Computed values

formula  symmetry  functional  remark  E_form [eV atom⁻¹]  experiment
CuInS2  Pmn21  rev-vdW-DF2  -  -0.5  CuInS2 (I-42d): formation enthalpy = -221.7 kJ/mol
TlGaCl₂F₄  #12  BLYP  -  -1.7  -
Pb4SnS3TeSe  Imm2  hybrid DFT (HSE06)  -  -0.5  -
Ca3La4O9  R32  DFT (LDA)  doubtful: it includes the strain energy of another functional's geometry  -3.4  -